Calculated properties

monoclinic ordered Zr0.5Ti1.5B (space group #8) / DFT (PBEsol) / volume 14 Å³ per atom
rhombohedral ordered Ge0.1875Si0.8125 (space group #160) / r2SCAN meta-GGA / volume 21 Å³ per atom
tetragonal Nb3Si2 (space group #127) / SCAN / volume 16 Å³ per atom
monoclinic Al2Co3Nb4Ni3 (space group #6) / PET-OMat-S (machine-learned potential) / volume 13 Å³ per atom
tetragonal S2ScSr (space group #123) / PET-OMat-S (machine-learned potential) / volume 23 Å³ per atom
monoclinic O8SnTi3 (space group #3), uniaxially strained by +0.75% along [100] / DFT (PBEsol) / volume 11 Å³ per atom
rhombohedral As2SSe2 (space group #166), P = 8 GPa / r²SCAN+D3(BJ) / volume 19 Å³ per atom
trigonal Cr3N6NbZr2 (space group #156) / PET-OMat-S (machine-learned potential) / volume 10 Å³ per atom
tetragonal MnNa3O4 (space group #121) / r2SCAN meta-GGA / volume 13 Å³ per atom
monoclinic GaIn3S4Te2 (space group #8), P = 3 GPa / r2SCAN meta-GGA / volume 27 Å³ per atom
TaIr (space group Pmma) / SevenNet-l3i5 (machine-learned potential) / volume 16 Å³ per atom [measured: volume 15.47 Å³/atom (diffraction)]
tetragonal Cr2Ir3Zn (space group #123) / DFT (PBEsol) / volume 13 Å³ per atom
cubic Sb4Sn3 (space group #215), P = 2 GPa / r2SCAN meta-GGA / volume 33 Å³ per atom
orthorhombic Al5Mn2Re (space group #38) / SevenNet-l3i5 (machine-learned potential) / volume 14 Å³ per atom
fluorite-type PtSn2 (space group #225), -1.5% biaxial strain parallel to (111) / MS1 / volume 22 Å³ per atom [measured: unstrained PtSn2 (Fm-3m): volume 22.19 Å³/atom (diffraction)]
orthorhombic IrTa4Zn3 (space group #47) / r2SCAN meta-GGA / volume 16 Å³ per atom
tetragonal Pt8Zr (space group #139) / EAM (force field) / volume 16 Å³ per atom
PtAuIn3 (space group P2/m) / DFT (PBEsol) / volume 21 Å³ per atom
HfGeO4 (space group Cmmm) / r2SCAN meta-GGA / volume 11 Å³ per atom [measured: HfGeO4 (I41/a): volume 10.34 Å³/atom (diffraction)]
monoclinic Be3Cd5S7Te (space group #8) / HSE06 hybrid DFT / volume 22 Å³ per atom
tetragonal As2GePb (space group #122), P = 2 GPa / DFT (PBEsol) / volume 24 Å³ per atom
orthorhombic Co4CuPd3 (space group #71) / DFT (PBEsol) / volume 12 Å³ per atom
HfSTe (space group F-43m) / r²SCAN0 / volume 29 Å³ per atom
MnPt3 (space group P4/mmm), +0.8% biaxial strain in the (001) plane / SevenNet-0 (machine-learned potential) / volume 14 Å³ per atom [measured: unstrained MnPt3 (Pm-3m): volume 14.83 Å³/atom (diffraction)]
trigonal F6K2Tc (space group #164) / r2SCAN meta-GGA / volume 15 Å³ per atom [measured: volume 14.91 Å³/atom (213 K, diffraction)]
orthorhombic CSe2 (space group #64) / DFT-LDA / volume 24 Å³ per atom
rhombohedral Mg3Ni4V (space group #166), uniaxially strained by -1.6% along [11-20] / DFT (PBEsol) / volume 13 Å³ per atom
monoclinic ReSe4V (space group #8), P = 4 GPa / rVV10 / volume 20 Å³ per atom
monoclinic Pb5SeSnTe5 (space group #6) / PET-OMat-S (machine-learned potential) / volume 34 Å³ per atom
Ti3V2Cr3 (space group Immm) / r2SCAN meta-GGA / volume 14 Å³ per atom
cubic C6K2TaZr (space group #225) / DFT (PBEsol) / volume 16 Å³ per atom
tetragonal Al4Co2NbTa (space group #115) / AM05 / volume 14 Å³ per atom